When Sc3As2 (Pnma) is calculated with r²SCAN, the density is 4.60 g/cm³, the energy above competing phases is 9 meV/atom, the cohesive energy is 4.87 eV/atom and the states at Fermi level is 0.64 per eV per atom.
We ran r2SCAN, static, by perturbation theory on CaB2C6 (Amm2) and found that its powder-averaged static d is 392.25 pm/V and its largest static d for like polarisations is 616.63 pm/V.
We ran r2SCAN+rVV10 on Sc5SbTe4 (R-3m) and found that its volume is 25.3 Å³ per atom.
We ran the bands' velocities (r2SCAN, with PBEsol's spin-orbit correction) on L12 Ir3V and found that its plasma energy in r2SCAN, with any correction for spin-orbit coupling is 5.29 eV.
We ran HSE on KP (No. 19) and found that its volume is 28.2 Å³ per atom. Measurements on it find a volume of 27.59 Å³/atom (diffraction).
We ran r²SCAN on SZr (No. 129) and found that its width of the clear window above the lowest plasmon is 0.00 eV, its width of the hyperbolic range of photon energy is 0.00 eV, its chroma C* is 7, its lightness L* is 82, its redness a* is -2 and its yellowness b* is 6.
When polar orthorhombic HfO2 (No. 29) is calculated with DD-RSH-CAM with spin-orbit coupling, the calculated excess of the least direct gap over the band gap by DD-RSH-CAM is 0.30 eV.
We ran Boltzmann equation in the hybrid HSE06 on wurtzite-stannite Cu2CdGeS4 (Pmn21) and found that its share of the lattice thermal conductivity that is tunnelling between modes at 300 K by the Boltzmann equation in HSE06 is 2.79 %, its ratio of the best direction's lattice thermal conductivity to the worst's at 300 K by the Boltzmann equation in HSE06 is 1.37, its lattice thermal conductivity in its worst direction at 300 K by the Boltzmann equation in HSE06 is 3.70 W/(m K), its mean width of the phonons, as a share of their frequency, at 300 K by the Boltzmann equation in HSE06 is 3.29 % and its mean lattice thermal conductivity in HSE06 at 300 K is 4.5 W/(m K).